LDA gives SrAg2Si2 (I4/mmm, #139) (under 4 GPa pressure) a mean atomic volume of 18 Å3/atom. Measurements on SrAg2Si2 (I4/mmm) at ambient pressure find a volume of 20.11 Å³/atom (diffraction). PBEsol predicts that CaZn2P2 (P-3m1, #164) (-2% uniaxial strain parallel to [0001]) has a mean atomic volume of 18 Å3/atom. In experiments on unstrained CaZn2P2 (P-3m1), the volume is 19.31 Å³/atom (diffraction). PBE gives TiWO5 (Amm2, #38) (+3% biaxial strain in (010), no Poisson relaxation) (remark: doubtful: the cell's symmetry or starting geometry may have kept it from a lower structure) a density of states within about 0.2 eV of the Fermi energy of 0.084 states/eV per atom. LDA gives Mn3Fe3Cd2 (P-6m2, #187) a calculated E_gap of 0.0 eV. r²SCAN gives In2Al2AsSb3 (Pmm2, #25) a mean atomic volume of 30 Å3/atom. PBE gives TiW2ZrSi4 (Pmm2, #25) a density of states within about 0.2 eV of the Fermi energy of 0.459 states/eV per atom. PBE gives CsGaBrF2 (Imm2) a density of 3.499 g/cm³, a nearest-neighbor distance averaged over all atoms of 2.322 Å, an a-axis length of 9.081 Å, a length of lattice vector b of 9.153 Å, a c of 7.321 Å and an average distance from the Ga site to its 4 nearest neighbors of 2.318 Å. PBE predicts that HoB2 (P6/mmm) (+1% biaxial strain in the (0001) plane) has a lattice strain perpendicular to the (0001) planes of -0.398 %. r²SCAN predicts that a free-standing 2D crystal of ReMoS4 (in-plane uniaxial ε = +1.6%, ⊥ shortest lattice translation, other dimensions kept constant) has a work function of 4.7 eV. MACE-MPA-0 (machine-learned potential) predicts that BaPO3 (P21/c, #14) has a mean atomic volume of 18 Å3/atom. LDA gives FeCoNiAl (P4mm, #99) ([100]–[001] shear strain: +3%) a total magnetic moment per atom of 1.1 μ_B/atom. PW91 predicts that MgCdHg2Se4 (Pmm2) (remark: doubtful: the gap is so narrow that the bands may be crossed or inverted) has a calculated smallest direct gap of 0.140 eV. r²SCAN predicts that Ge3Si8C (Cm, #8) has a shortest center-to-vertex distance in the C coordination polyhedron of 1.949 Å and a distance from C to its farthest first-shell neighbor of 2.154 Å. PBE gives ordered In0.5Al1.5O3 (R3, #146) an a-axis length of 5.005 Å, a c of 13.46 Å, a density of 4.976 g/cm³, a nearest-neighbor distance averaged over all atoms of 1.912 Å, a shortest center-to-vertex distance in the Al coordination polyhedron of 1.879 Å and a distance from Al to its farthest first-shell neighbor of 2.035 Å. PBE+D3(BJ) predicts that WReS3Te (P3m1, #156) (remark: without LO-TO splitting) has a top zone-centre optical mode of 425 cm⁻¹. rev-vdW-DF2 gives Zr2SSeTe2 (P3m1, #156) a density of 5.641 g/cm³, a nearest-neighbor distance averaged over all atoms of 2.720 Å, an a-axis length of 3.817 Å, a c of 12.80 Å and an average distance from the Zr site to its 6 nearest neighbors of 2.770 Å. PET-OMat-S+D3(BJ) (machine-learned potential) gives tsumoite (BiTe) ((0001) plane strained biaxially by -1%) a mean atomic volume of 34 Å3/atom. Experiment gives unstrained BiTe (P-3m1) a volume of 33.89 Å³/atom (diffraction). PET-OMat-S (machine-learned potential) gives half-Heusler ScNiSb a bulk modulus of 104 GPa. MACE-MPA-0 (machine-learned potential) predicts that orthorhombic tridymite (SiO2) (C2221) has a mean atomic volume of 16 Å3/atom. Measurements on it find a volume of 15.08 Å³/atom (diffraction). HSE06@PBE predicts that OI-HfO2 has a calculated smallest direct gap of 5.858 eV. Measurements on HfO2 (monoclinic, P21/c) find a smallest direct gap of 5.61 eV (powder, 300 K, diffuse reflectance). GFN1-xTB (tight binding) predicts that ordered AlP0.5As0.5 (R3m, #160) has a mean atomic volume of 21 Å3/atom. MACE-MPA-0 (machine-learned potential) gives Mo5Cr2 (Fmmm, #69) a formation energy per atom of 0.1 eV per atom. PBEsol gives BaCaMg4As4 (P2/m) (-0.8% biaxial strain in the (001) plane) (remark: doubtful) an εs of 16. PET-MAD-S 1.6 (machine-learned potential) gives AgCu2Sn (Amm2) (-1.5% biaxial strain in the (100) plane) a mean atomic volume of 16 Å3/atom. PBEsol gives NaCuZnO2 (I4mm) (at 7.5 GPa) a density of states within about 0.2 eV of the Fermi energy of 0.147 states/eV per atom. PBE+D3(BJ) gives WMo2ReSe8 (Pmm2, #25) ((010) plane strained biaxially by +2%) a distance from W to its farthest first-shell neighbor of 2.541 Å and a lattice strain perpendicular to the (010) planes of -1.060 %. LDA gives MnVTe4 (P-6m2, #187) (remark: doubtful: it includes the strain energy of another functional's geometry) a formation energy per atom of -0.2 eV per atom. PBEsol predicts that Lu4ZrO4Se4 (C2/m, #12) (remark: doubtful: it includes the strain energy of another functional's geometry) has a formation energy per atom of -2.8 eV per atom. PBEsol gives ZrVTa2Ti2C6 (P3m1, #156) (-3% biaxial strain in (0001), no Poisson relaxation) a density of states within about 0.4 eV of the Fermi energy of 0.294 states/eV per atom, an E_strain of 44.67 meV per atom and a mean in-plane stress σ∥ (positive = tensile) of -24.09 GPa. r²SCAN gives LiPb (Pmmn, #59) a mean atomic volume of 24 Å3/atom. Experimentally, LiPb (R-3m) has a volume of 22.21 Å³/atom (diffraction). SevenNet-l3i5 (machine-learned potential) predicts that C15 CaAl2 has a mean atomic volume of 21 Å3/atom. Measurements on it find a volume of 21.49 Å³/atom (diffraction). PBE gives Mn4Al3C2 (P4/mmm, #123) a total magnetic moment per atom of 0.2 μ_B/atom.